Computed values

According to DFT-r2SCAN, tetragonal YFe5B2 [P4/mmm] has a calculated band gap of 0.00 eV.
At the HSE06+D3 level, rhombohedral CsSbO3 [R-3] shows a volume of 18.2 Å³/atom.
According to Boltzmann equation in r2SCAN, tetragonal zircon BiVO4 [I41/amd] has a share of the lattice thermal conductivity that is tunnelling between modes at 300 K by the Boltzmann equation in r2SCAN of 23.21 %, a ratio of the lattice thermal conductivity in r2SCAN at 300 K in the best direction to that in the worst of 1.56, a lattice thermal conductivity in r2SCAN at 300 K in the worst direction of 1.60 W/(m K), a mean width of the phonons, as a share of their frequency, in r2SCAN at 300 K of 6.5 % and a mean lattice thermal conductivity at 300 K by the Boltzmann equation in r2SCAN of 1.90 W/(m K). Experimentally, BiVO4 (C2/c) has a thermal conductivity of 1.74 W/(m K) (polycrystal, 96% dense, 295 K, laser flash diffusivity with DSC heat capacity).
At the r2SCAN, from the optical spectrum level, hexagonal SrErCd4 [P6/mmm] (wavelength: 633, thickness: 10) shows a plasma energy of the free electrons of 4.10 eV.